First-principles data

Within MACE-MPA-0 (machine-learned potential), Au3Ag (space group Cmmm, #65) is found to have a volume per atom of 18 Å³ per atom. VWN2 (space group P-62m, #189) was studied in DFT-PBEsol, where its volume per atom equals 9 Å³ per atom. CdZnSeTe (space group R3m, #160) (+1.6% isotropic strain within the (10-10) plane) was studied in DFT-r2SCAN, where its volume per atom equals 29 Å³ per atom. zinc-blende SnGe (+1.5% isotropic strain within the (001) plane) was studied in DFT-r2SCAN, where its volume per atom equals 29 Å³ per atom. stannite CZGeS ([001] axis strained uniaxially by +1.6%) was studied in HISS, where its volume per atom equals 19 Å³ per atom. Within DFT-PBEsol, ZnGeN2 (space group R3m) is found to have a volume per atom of 12 Å³ per atom. Measurements on ZnGeN2 (Pna21) find a volume of 11.40 Å³/atom (diffraction). Mg2Cd3S3Te2 (space group R3m, #160) was studied in DFT-HSE06, where its volume per atom equals 28 Å³ per atom. Within HISS, ScNbMoGa (space group P4mm, #99) (+0.5% isotropic strain within the (110) plane) is found to have a volume per atom of 18 Å³ per atom. Within DFT-r2SCAN, In3BiTa4O16 (space group P1, #1) is found to have a volume per atom of 12 Å³ per atom. Within DFT-PBEsol, Cs4ZnP2 (space group R-3m, #166) is found to have a volume per atom of 41 Å³ per atom. Ba2CuZn (space group R3m, #160) was studied in PET-OMat-S (machine-learned potential), where its volume per atom equals 39 Å³ per atom. Within DFT-r2SCAN, Ca2IrAgN (space group P4/mmm, #123) is found to have a volume per atom of 19 Å³ per atom.